Computed values

AgBS₂ in I4̄2d
functional: diffusion Monte Carlo on cohesion (with LDA's fixed nodes)
DMC atomization energy per atom: 4.00 eV per atom

Ti₃Ge in Fm3̄m
functional: r²SCAN
heat of formation: -0.32 eV per atom

bismuth arsenide (BiAs) in R3̄m
functional: r2SCAN+rVV10
heat of formation: 0.03 eV per atom

MgTi₂CN₂ in P3̄m1
functional: r²SCAN
heat of formation: -1.36 eV per atom

Ba₃RuO₅ in Pnnm
functional: r²SCAN
remark: the magnetic order is undecided
net spin moment: 0.00 μB/atom

ScAl3C3 in P63/mmc
functional: r2SCAN+rVV10
volume: 11.5 Å³/atom
experiment: volume = 11.68 Å³/atom (diffraction)

Rh3Te8 in P21/c
functional: r²SCAN
heat of formation: -0.39 eV per atom

Hf2Mn3Al in R-3m, (11-23) surface
functional: r²SCAN
γ_surf: 2.06 J/m2

1T-vanadium diselenide
functional: r2SCAN+D4
remark: the magnetic order is undecided
net spin moment: 0.36 μB/atom

V₃Fe₄Ga(1 1 1) in Im3̄m
functional: r²SCAN
γ_surf: 2.37 J/m2

BaCuO2 in P42/mmc
functional: r2SCAN linear response, Monte Carlo
T_N (linear response): 286 K

MnScN₂ in P4̄b2
functional: r²SCAN
net spin moment: 0.00 μB/atom

Mg₄TiN₄ in P1̄
functional: r²SCAN
net spin moment: 0.00 μB/atom

FeCoNi₂Ge₂ in P3̄m1
functional: r²SCAN
volume: 11.9 Å³/atom

Cr₂Ru₂O₁₁ in R3̄c
functional: r2SCAN+U+rVV10
net spin moment: 0.00 μB/atom

CoPdZn₂ in Fm3̄m
functional: r²SCAN
largest local moment: 1.65 μB
saturation magnetic polarisation Js: 0.00 T
abs(P(EF)): 0.00 %
lowest energy among non-FM spin configurations, referenced to FM: -93 meV per magnetic atom

In₂MoO₅ in I4̄
functional: r2SCAN+U
largest local moment: 1.05 μB
saturation magnetic polarisation Js: 0.24 T
lowest energy among non-FM spin configurations, referenced to FM: 5 meV per magnetic atom

RuO₂F in C2/c
functional: HSE06
heat of formation: -1.03 eV per atom

Ca₄MgO₅ in R3̄m
functional: r2SCAN+U
density ρ: 3.42 g/cc

Fe₂ScSbS₅ in P1̄
functional: r2SCAN+rVV10
largest local moment: 3.20 μB
saturation magnetic polarisation Js: 0.01 T
abs(P(EF)): 53 %

Ba₂C₃ in C2/m
functional: diffusion Monte Carlo on cohesion (with LDA's fixed nodes, against r2SCAN)
DMC correction to the cohesive energy: -0.12 eV per atom

KNiO₂ in C2/m
functional: r²SCAN
incompressibility: 42 GPa

LaTh₃Co₈(1 1 0) in P4̄m2
functional: r²SCAN
vacuum work function: 3.41 eV

LaCu₂Au₄ in Pnma
functional: r²SCAN
volume: 18.5 Å³/atom

Y₄FeTaO₁₀ in Pm
functional: r2SCAN+U
density ρ: 5.96 g/cc
energy relative to competing phases: 44 meV atom⁻¹

K₄Cr₄Te₇Se in R3m
functional: HSE06
calculated VBM–CBM gap: 0.48 eV

Cu5InO4 in P2/c
functional: r²SCAN
density ρ: 6.74 g/cc
energy relative to competing phases: 101 meV atom⁻¹
E_coh: 4.07 eV per atom

PdTa2O7 in Pnna
functional: r2SCAN+rVV10
net spin moment: 0.00 μB/atom

YGePo in P-3m1
functional: r²SCAN
heat of formation: -0.82 eV per atom

famatinite Cu3SbS4 in I-42m
functional: r²SCAN
volume: 19.4 Å³/atom
experiment: volume = 19.55 Å³/atom (diffraction)

Be₂Sc₂CO₃ in P2₁
functional: r²SCAN
incompressibility: 143 GPa

BiAuHfTe₄ in Cm, spin-restricted
functional: r2SCAN+rVV10
density ρ: 8.19 g/cc
E_coh: 3.75 eV per atom